Simulation summary

According to HSEsol, tetragonal PbTiO3 [P4mm] has a V/N of 12.7 Å³ per atom. As measured, it has a volume of 12.67 Å³/atom (158 K, diffraction).
According to HSE06, of the electrons alone, at long wavelengths, Li2CuTaSe4 [P-42m] has an optical anisotropy Δn of 0.260 and an index of refraction (n) of 1.954.
At the r²SCAN+rVV10 level, AuIn3Te5 [C222] shows a total magnetic moment per atom of 0.00 μB per atom.
According to r²SCAN+rVV10, KBaHfWO6 [F-43m] has a V/N of 13.3 Å³ per atom.